{"compound": "Ag4Au4Al", "space_group": "No. 8", "system": "-1% biaxial strain in the (001) plane", "method": "PET-MAD-S 1.6 (machine-learned potential)", "mean atomic volume [A^3/atom]": 17.2}
{"compound": "MgTe", "space_group": "I4/m", "method": "DFT (PBEsol)", "mean atomic volume [A^3/atom]": 30.9, "experiment": "MgTe (P63mc): volume 32.42 Å³/atom (diffraction)"}